Calculated properties

vdW-DF-cx run on Tl2PdF3Br (Amm2), applied [001]–[100] shear of +4.5% finished: calculated direct band gap = 1.048 eV
HSE06+D3(BJ) run on C12H16CdN2S8 (C2/m) finished: calculated direct band gap = 2.329 eV
hybrid DFT (HSE06) run on Ag2HgSiS2Te2 (C2) finished: calculated direct band gap = 1.201 eV
hybrid DFT (HSE06) run on NaSeO4 (P-1) finished: calculated direct band gap = 5.157 eV
AM05 run on AgZnNbO4 (I-4), +1.5% biaxial strain in the (001) plane finished: calculated direct band gap = 2.687 eV
DFT (PBEsol) run on BaAs3 (P2_1/c), keeping the BaP3 lattice finished: calculated direct band gap = 0.706 eV
RS-DDH run on AcInOSe2 (P4/nmm), keeping the AcInOS2 lattice finished: calculated direct band gap = 1.542 eV
B1WC run on C2H6N10O2 (P-1) finished: calculated direct band gap = 4.710 eV
DD-RSH-CAM run on SeO2Cl2 (Fdd2), at p = 8 GPa finished: calculated direct band gap = 5.061 eV
DFT (r2SCAN) run on Cd3BiCl3 (Pm) (remark: doubtful: the cells may differ in a second way, such as a distortion that only some of them made, so their differences needn't come from the stated change) finished: calculated direct band gap = 0.825 eV
HSE06+D3 run on C26H18Se2 (P-1) finished: calculated direct band gap = 2.729 eV
HISS run on cubic BaZrO3, -3% biaxial (110) strain at constant perpendicular cell length finished: calculated direct band gap = 5.763 eV, hole eff. mass (directional harmonic avg.) = 1.156 m_0; vs experimental value: unstrained BaZrO3 (cubic perovskite, Pm-3m): smallest direct gap 4.86 eV (UV-visible transmittance)
hybrid DFT (HSE06) run on MgTe (I4/m) finished: calculated direct band gap = 2.419 eV; vs experimental value: MgTe (F-43m): band gap 3.5 eV (quoted in the Experimental column of Table 1)
DFT (PBEsol) run on RbZnAs (P6_3/mmc) finished: calculated direct band gap = 0.278 eV
SCAN+rVV10 run on CuCoSnSe4 (Imma), +3% biaxial (001) strain at constant perpendicular cell length finished: calculated direct band gap = 0.350 eV
optB86b-vdW run on C9H4Cl3IO (P-1), at p = 6 GPa finished: calculated direct band gap = 3.101 eV
HSE06+D3 run on AsCl3 (R-3) finished: calculated direct band gap = 5.102 eV
hybrid DFT (HSE06) run on GaAl2B2As5 (R3m) finished: calculated direct band gap = 1.019 eV, median optical transition energy = 5.445 eV
DD-r2SCANH run on SrO2 (Pnma), under biaxial strain of +1% in the (010) plane finished: calculated direct band gap = 6.718 eV
HSEsol run on C4H12P10S8 (P-1), at 2 GPa finished: calculated direct band gap = 0.997 eV
DFT (PBEsol) run on La5AgSe8 (I-4) finished: calculated direct band gap = 1.482 eV
DFT (PBEsol) run on ordered PbZnS1.5Te0.5 (R3m), keeping the Pb2Cd2S3Te lattice finished: calculated direct band gap = 0.923 eV
HSE06+D3 run on bromoform (CHBr3) (P6_3), at p = 1.5 GPa finished: calculated direct band gap = 5.072 eV
DD-RSH-CAM run on NaSrRhF6 (P312), under biaxial strain of +2.4% in the (0001) plane finished: calculated direct band gap = 9.373 eV
hybrid DFT (HSE06) run on CaB2S4 (I4/m) finished: calculated direct band gap = 3.833 eV
ωB97X run on ZrSnPtS6 (P3m1) finished: calculated direct band gap = 6.552 eV
evGW@r2SCAN run on ordered AuAl0.5Ga0.5Se2 (I222), keeping the Au2AlGaS4 lattice finished: calculated direct band gap = 1.017 eV
GW (G0W0 from r2SCAN) run on SrSn3Ti4O12 (Amm2), at p = 4 GPa finished: calculated direct band gap = 2.592 eV
hybrid DFT (HSE06) run on Al3B3N3SbP2 (P31m), under biaxial strain of +0.75% in the (0001) plane finished: calculated direct band gap = 1.294 eV, median optical transition energy = 6.719 eV, strain energy = 1.728 meV atom⁻¹, average in-plane stress (tensile positive) = 3.071 GPa
rev-vdW-DF2 run on orthorhombic SiS2 (Ibam), -1.5% biaxial strain in the (010) plane finished: calculated direct band gap = 2.894 eV
PBEsol+D3(BJ) run on rhombohedral LaAlO3 (R-3c), applied [1-100]–[11-20] shear of +2.4% finished: calculated direct band gap = 3.665 eV; vs experimental value: unstrained LaAlO3 (perovskite, R-3c): band gap 5.6 eV
evGW@r2SCAN run on Ca3As2 (P63/mmc) finished: calculated direct band gap = 2.915 eV, median optical transition energy = 5.659 eV